Simulation summary

Crystal; Space group; Case; measured; Functional; Remark; Result
VMo2N3; R32; -; -; SevenNet-l3i5 (machine-learned potential); -; formation energy -0.6 eV/atom
GeSb2S4; R3m, no. 160; at a pressure of 1.5 GPa; -; hybrid DFT (HSE06); doubtful: the step to a band edge, which was taken from another method's bands, may not hold here; calculated band gap 0.2 eV
GeSe; -; sheet, -1% biaxial strain in its plane; -; DFT (PBEsol); -; electron affinity 3.4 eV
manganese telluride; Fm-3m, no. 225; -; MnTe (P63/mmc): volume 25.08 Å³/atom (diffraction); CHGNet 0.3.0 (machine-learned potential); not the ground state; volume 24 Å³/atom
ordered W0.5Mo0.5O3; Amm2, no. 38; -; -; DFT (PBE); -; volume 14 Å³/atom
PtPdGeSi; Pmc21; +0.8% uniaxial strain along [001]; -; DFT (r2SCAN); -; volume 16 Å³/atom
Sc2Se2Te; I-4m2, no. 119; in the unit cell of Y2Se2Te; -; DFT (PBEsol); -; "mean distance to the nearest neighbour 2.774 Å; mean distance from the Sc site to its first shell of neighbours 2.856 Å"
antimony telluride; R-3m, no. 166; -; shear modulus 18 GPa (polycrystal, 300 K, resonant ultrasound), Young's modulus 45 GPa (polycrystal, 300 K, resonant ultrasound); SevenNet-l3i5+D3(BJ) (machine-learned potential); -; "shear modulus (Hill average) 16.88 GPa; Young's modulus (Hill average) 44.34 GPa; elastic constant C11 64.66 GPa; elastic constant C12 25.57 GPa; elastic constant C13 31.84 GPa; elastic constant C33 49.67 GPa"
NiCoFe14; Cmmm, no. 65; biaxial ε_∥ = -1%, (001) plane; -; DFT (PBE); -; "longest distance from Co to its first shell of neighbours 2.453 Å; strain normal to the (001) plane 0.704 %"
SnGe9; Cm; -; -; PET-OMAD-S (machine-learned potential); -; volume 24 Å³/atom
Ti2PbSrO6; I-42m, no. 121; -; -; DFT (PBE); doubtful; hole mass (harmonic mean over directions) 1.053 m_e
SnW3S5Se3; P3m1, no. 156; ε = -4.5% along [11-20], all other strain components zero; -; PBE+D3(BJ); -; "density of states within about 0.4 eV of the Fermi level 0.175 states/eV per atom; energy relative to the unstrained cell 23.04 meV/atom; uniaxial stress, positive in tension -8.742 GPa"
AlCuNiCo; I-4m2, no. 119; -; -; WC; -; "density of states within about 0.2 eV of the Fermi level 1.215 states/eV per atom; mean Fermi velocity 1.825 10⁵ m/s; spin polarisation near the Fermi level -62.35 %; largest spin moment on one atom 0.691 μB"
Mg2Zn2S3Se; P3m1; -; -; WC; -; calculated band gap 1.7 eV
D022 Pd3Ta; I4/mmm, no. 139; -; -; PBE+SOC; -; "density of states within about 0.2 eV of the Fermi level 0.356 states/eV per atom; mean Fermi velocity 5.270 10⁵ m/s"
B1 lithium bromide; -; -; Debye temperature 340 K (from measurements near half the Debye temperature); DFT (PBE); -; elastic Debye temperature 276.7 K
PtSSe; P21/m, no. 11; -; -; DFT-LDA; -; bulk modulus 75 GPa
LiLa2FeO6; R-3; -2.4% biaxial strain in the (0001) plane; -; DFT (PBEsol); -; volume 11 Å³/atom
platinum ditelluride; -; sheet, in-plane strain: +1%, biaxial; -; HSE06@PBE; -; calculated band gap 1.1 eV
Ru5W4Ti; P4/mmm, no. 123; -; -; DFT (r2SCAN); -; volume 15 Å³/atom
willemite-II Si3N4; I-43d; -; Si3N4 (P63/m): bulk modulus 270 GPa (equation of state); MACE-MPA-0 (machine-learned potential); -; bulk modulus 259 GPa
cubic CsGeBr3; Pm-3m; -; -; PBEsol+D3; -; volume 32 Å³/atom
Cd3Se2Te; P3m1, no. 156; ε_[0001] = +0.75%, uniaxial; -; HSE06@PBE; -; calculated smallest direct gap 0.809 eV
BN; P-6m2; -; "BN (cubic, F-43m): shear modulus 409 GPa; BN (α, P63/mmc): Young's modulus 84.83 GPa (ceramic, 298 K, hot-pressed, parallel to pressing direction)"; rev-vdW-DF2; -; "shear modulus (Hill average) 95.69 GPa; Young's modulus (Hill average) 233.3 GPa; elastic constant C11 883.1 GPa; elastic constant C12 197.1 GPa; elastic constant C13 -0.49 GPa"
ordered Mo0.5W0.5B4; C2/m, no. 12; ε_[001] = +2.4%, uniaxial; -; DFT (PBEsol); -; volume 9 Å³/atom
TiSi3O8; P3m1, no. 156; -; -; DFT (PBE); -; hole mass (harmonic mean over directions) 1.464 m_e
PbSc2SrO6; P4/mmm, no. 123; -; -; MACE-MPA-0 (machine-learned potential); -; elastic constant C44 29.24 GPa
Nb2Pd3Se8; Pbam, no. 55; -; -; DFT (r2SCAN); -; volume 23 Å³/atom
TiZr2TaSi8; Amm2, no. 38; -; -; PET-OMAD-S (machine-learned potential); -; bulk modulus 138 GPa
NiAl3; R-3m; -1.5% biaxial strain in the (0001) plane; -; DFT-LDA; doubtful; energy relative to the unstrained cell 3.499 meV/atom
L12-ordered PtFe3; -; -; Fe0.75Pt0.25 (alloy, Fm-3m): saturation moment per atom 2.27 μB (experiment); DFT (PBE); -; magnetic moment 2.2 μB/atom
nickel(II) telluride; -; sheet, in-plane strain: +2.4%, biaxial; -; DFT (r2SCAN); -; "density of states within about 0.2 eV of the Fermi level 0.805 states/eV per atom; mean in-plane stress, positive in tension 1.036 N/m"